* tetragonal GaIr₂Ta (P4/mmm, #123): PBEsol formation enthalpy -0.59 eV atom⁻¹
* cubic Al₄CdCa (F4̄3m, #216): AM05 cell volume per atom 20.1 Å^3/atom
* monoclinic SnNaH (P2₁/m, #11): PBEsol+SOC incompressibility 20 GPa
* rhombohedral Zn₂HgMg₂O₅ (R3m, #160), at p = 12 GPa: CHGNet 0.3.0+D3(BJ) (machine-learned potential) lowest ω_opt(Γ) (< 0 if imaginary) -63.68 cm-1
* tetragonal AuTa (P4/nmm, #129), 2/2 superlattice: rMS-RPBEl density of states N(E) averaged over approximately E_F ± 0.4 eV 0.802 states/eV per atom
* Zn2ZrTi (P4mm): PET-OMAD-S (machine-learned potential) C44 74.96 GPa, Hill-averaged Poisson ratio 0.298, longitudinal sound speed in the polycrystalline material 4.886 km s⁻¹, transverse sound velocity v_t of the polycrystalline aggregate 2.619 km s⁻¹, Θ_D (elastic) 341.5 K
* Ti3MoRu2 (Cmmm): MS0 density of states N(E) averaged over approximately E_F ± 0.2 eV 0.744 states/eV per atom
* RbLaSTe (R3m): WC harmonic mean of the directional hole effective masses 0.568 m_0
* Ga2AlN3 (I-4m2), at 7.5 GPa: r2SCAN lowest ω_opt(Γ) (< 0 if imaginary) 187.4 cm-1, mean κ_lat (T = 300 K) 152.8 W/mK, κ_L (⊥ c, 300 K) 173.6 W/mK, κ_l,avg (300 K, no isotope scattering) 171.2 W/mK
* rhombohedral Ga₃InAs₂Sb₂ (R3m, #160): PET-MAD-S 1.6 (machine-learned potential) lowest ω_opt(Γ) (< 0 if imaginary) 39.36 cm-1
* 211 MAX phase vanadium aluminium carbide, +3% [11̄00] uniaxial strain: r2SCAN strain averaged over the two transverse directions -0.612 %
* monoclinic Al₂Ta₃Si₄ (C2, #5), in the unit cell of Mo₃Al₂Si₄: r2SCAN average nearest-neighbor distance ⟨d_NN⟩ 2.548 angstrom, ⟨d_NN⟩ (Ta site, 10-fold coordination) 2.660 angstrom
* Y4CuAg3Sn2 (Cm): r2SCAN calculated density 7.043 g cm⁻³, average nearest-neighbor distance ⟨d_NN⟩ 2.831 angstrom, unit-cell parameter a 8.932 angstrom, b lattice parameter 7.221 angstrom, c-axis length 7.505 angstrom, β angle of the conventional unit cell 107.3 °
* monoclinic SnCdSiO₅ (C2/c, #15), -2.4% [001] uniaxial strain, lateral dimensions fixed: PBEsol energy difference ΔE with respect to the unstrained lattice 4.463 meV/atom, uniaxial stress (+ tensile, − compressive) -4.967 GPa
* trigonal Nb₃VCN₃ (P3m1, #156): vdW-DF2 cell volume per atom 11.2 Å^3/atom
* cubic chromium diselenide (CrSe₂) (Pa3̄, #205): r2SCAN (remark: without LO-TO splitting) maximum zone-center phonon frequency (no LO-TO splitting) 258 cm-1
* trigonal Pb₂AuNi (P3̄m1, #164), -2.4% biaxial strain parallel to (101̄0): PET-MAD-S 1.6 (machine-learned potential) lowest ω_opt(Γ) (< 0 if imaginary) 74.29 cm-1
* K2BaSnI6 (R3), -1.6% uniaxial strain along [11-20]: PBEsol energy difference ΔE with respect to the unstrained lattice 0.318 meV/atom, uniaxial stress (+ tensile, − compressive) -0.133 GPa
* triclinic BaB₂SiS₆ (P1, #1): optB86b-vdW (remark: doubtful) harmonic mean of the directional hole effective masses 2.753 m_0
* RbBeAs (P-6m2): HSE06 calculated band gap 1.47 eV
* cubic magnesium fluorozirconate: HSE06 calculated band gap 9.19 eV
* tetragonal BiInMg₂ (P4/mmm, #123): r2SCAN+D3(BJ)-ATM cell volume per atom 24.5 Å^3/atom
* LaScNi2Sn2 (P-3m1), at 2 GPa: PET-OMAD-S (machine-learned potential) lowest ω_opt(Γ) (< 0 if imaginary) 79.30 cm-1
* rhombohedral CdSiBr₆ (R3̄, #148): r2SCAN+D3(BJ)-ATM ε(0) 14.9
* Pt3SSe5 (R3): SCAN+rVV10 formation enthalpy -0.52 eV atom⁻¹
* NiB (P63/mmc): PBEsol ρλ figure of merit for basal-plane transport 7.029 10⁻¹⁶ Ω m², c-axis resistivity–mean free path product 7.299 10⁻¹⁶ Ω m²
* MgTe (R-3m): HSE06+D3(BJ) calculated direct gap E_g,dir 2.973 eV; vs measured: MgTe (F-43m): band gap = 3.67 eV (2 K)
* rhombohedral Zn₂CdMgSe₄ (R3m, #160): r2SCAN (remark: without LO-TO splitting) maximum zone-center phonon frequency (no LO-TO splitting) 309 cm-1
* orthorhombic Ni₄PtMn (Cmmm, #65), +1.5% [100] uniaxial strain: HSE06 net magnetization 1.33 μB/atom
* rhombohedral In₂B₃As₂Sb₃ (R3m, #160): LDA cell volume per atom 20.8 Å^3/atom
* tetragonal RuAlAs (P4/nmm, #129): r2SCAN calculated density 7.068 g cm⁻³, average nearest-neighbor distance ⟨d_NN⟩ 2.517 angstrom, unit-cell parameter a 4.155 angstrom, c-axis length 5.525 angstrom, ⟨d_NN⟩ (Al site, 10-fold coordination) 2.755 angstrom
* rhombohedral In₂Sc₂YN₅ (R3̄m, #166): PBEsol harmonic mean of the directional hole effective masses 0.415 m_0, polycrystalline shear modulus in the Voigt-Reuss-Hill approximation 106.5 GPa, E_Hill 269.1 GPa, C11 365.7 GPa, C12 113.3 GPa